First-principles data

Calculations on the (110) surface of Ge3Sn (C2/m) (8.0 Å film, hydrogen-capped) with DFT (r2SCAN) yield an E_vac − E_CBM of 3.49 eV.
With PBE+D3, we obtain for a sheet of β-MgCl2 (P-3m1) (2 layers) an E_vac − E_CBM of 2.24 eV.
Calculations on the tetragonal gallium aluminum phosphide Ga2AlP3(100) surface (I-4m2) (7.7 Å film) with HSE06@PBE yield an E_vac − E_CBM of 3.96 eV.
With DFT (r2SCAN), we obtain for the orthorhombic titanium palladium silicide TiPdSi2(010) surface (Pmc2_1) (4.8 Å film) an E_vac − E_CBM of 4.48 eV.
Calculations on an atomically thin sheet of orthorhombic GeSe (5 layers) with hybrid DFT (HSE06) yield an E_vac − E_CBM of 3.58 eV. Measurements on GeSe (Pnma) find an electron affinity of 4.27 eV (ionisation energy less the band gap).
With DFT (r2SCAN), we obtain for the α-quartz SiO2(0001) surface (10.9 Å film) an E_vac − E_CBM of 4.47 eV. Experiment gives SiO2 (phase not stated) an electron affinity of 0.9 eV.
With HSE06@PBE, we obtain for the beta-Ga2O3(100) surface (11.8 Å film) an E_vac − E_CBM of 4.13 eV. In experiments on the (100) surface of Ga2O3 (C2/m), the electron affinity is 4 eV (single crystal, (100) face, photoemission spectroscopy).
Calculations on the rhombohedral indium gallium aluminum antimonide In2Ga2AlSb5(11-20) surface (R3m) (9.0 Å film) with DFT (PBE) yield an E_vac − E_CBM of 3.90 eV.
Calculations on a thin film exposing the (11-20) face of ordered Cs0.5Rb0.5I (about 11 Å thick ({110} on the underlying cubic axes), with K for the outermost Rb) with revPBE+D3(BJ) yield an E_vac − E_CBM of 1.59 eV.
Calculations on the rhombohedral indium aluminum oxide InAlO3(11-20) surface (R3m) (8.2 Å film) with DFT (r2SCAN) yield an E_vac − E_CBM of 4.78 eV.
Calculations on the rhombohedral cobalt aluminum oxide CoAlO3(10-11) surface (R-3) (7.9 Å film) with DFT (PBE) yield an E_vac − E_CBM of 5.61 eV.
Calculations on the monoclinic rhodium manganese sulfide RhMnS4(010) surface (P2_1/c) (11.0 Å film) with DFT (PBEsol) (remark: doubtful) yield an E_vac − E_CBM of 4.70 eV.
Calculations on the monoclinic SnGeSb2Te5(010) surface (Cm) (12.4 Å film) with HSEsol yield an E_vac − E_CBM of 4.08 eV.
With HSE06@PBE, we obtain for an atomically thin sheet of monoclinic cadmium tin chloride CdSnCl4 (C2/m) (1 layer) an E_vac − E_CBM of 3.42 eV.
Calculations on the (010) surface of Cd3ZnTe4 (Cm) (4.5 Å film) with DFT (PBEsol) yield an E_vac − E_CBM of 3.19 eV.
With DFT (PBEsol), we obtain for the (110) surface of zinc-blende TiC (F-43m) (6.7 Å film) an E_vac − E_CBM of 3.45 eV.
With rev-vdW-DF2, we obtain for an atomically thin sheet of CdCl2-type NiI2 (2 layers) (remark: not the ground state) an E_vac − E_CBM of 5.23 eV.
Calculations on the (110) surface of ZrSiO4 (F-43m) (11.7 Å film) with PW91 yield an E_vac − E_CBM of 4.24 eV.
Calculations on an atomically thin sheet of monoclinic ordered W0.5Mo0.5O2 (Cm) (3 layers) with PBE+D3(BJ) yield an E_vac − E_CBM of 5.36 eV.
Calculations on the rhombohedral Pb4SnSe4Te(11-20) surface (R3m) (6.5 Å film) with hybrid DFT (HSE06) yield an E_vac − E_CBM of 3.85 eV.
Calculations on the hexagonal potassium phosphide K3P(0001) surface (P6_3/mmc) (4.9 Å film) with DFT-LDA yield an E_vac − E_CBM of 1.98 eV.
Calculations on an atomically thin sheet of Bi6Te6Se2S with hybrid DFT (HSE06) yield an E_vac − E_CBM of 4.40 eV.
Calculations on the (0001) surface of InCu3O2 (R-3m) (9.8 Å film) with DFT (PBE) yield an E_vac − E_CBM of 4.36 eV.
With HSE06@PBE, we obtain for the rock-salt CaSe(001) surface (5.9 Å film) an E_vac − E_CBM of 1.83 eV. In the lab, CaSe (Fm-3m) shows an electron affinity of 2.32 eV (temperature dependence of conductivity and thermionic emission).
With DFT (PBE), we obtain for an atomically thin sheet of 2H-WTe2 (3 layers) an E_vac − E_CBM of 3.67 eV.
Calculations on the trigonal ordered InP0.5Sb0.5(11-20) surface (P3m1) (8.9 Å film) with DFT (PBE) yield an E_vac − E_CBM of 3.95 eV.
Calculations on the rhombohedral ordered PbSe0.5Te0.5(11-20) surface (R-3m) (4.4 Å film) with DFT (PBE) yield an E_vac − E_CBM of 3.45 eV.
With MS2, we obtain for the (110) surface of zinc-blende GaAs (F-43m) (10.2 Å film) an E_vac − E_CBM of 4.17 eV. When the (110) surface of GaAs (F-43m) is measured, the electron affinity is 4.07 eV (single crystal, (110) face, photoelectric threshold minus gap).
Calculations on an atomically thin sheet of tetragonal copper chloride CuCl (P4_2/ncm) (2 layers) with hybrid DFT (HSE06) yield an E_vac − E_CBM of 2.94 eV.
Calculations on an atomically thin sheet of As (under +2% of biaxial strain in its plane) with DFT-LDA yield an E_vac − E_CBM of 4.31 eV.
Calculations on the (10-10) surface of ZnTe (P6422) (13.5 Å film) with HSE06@PBE yield an E_vac − E_CBM of 3.83 eV. Experiment gives ZnTe (F-43m) an electron affinity of 3.5 eV (approximate value).
Calculations on the trigonal magnesium zinc cadmium oxide Mg3Zn2CdO6(10-10) surface (P31m) (14.9 Å film) with PBE+D3 yield an E_vac − E_CBM of 4.30 eV.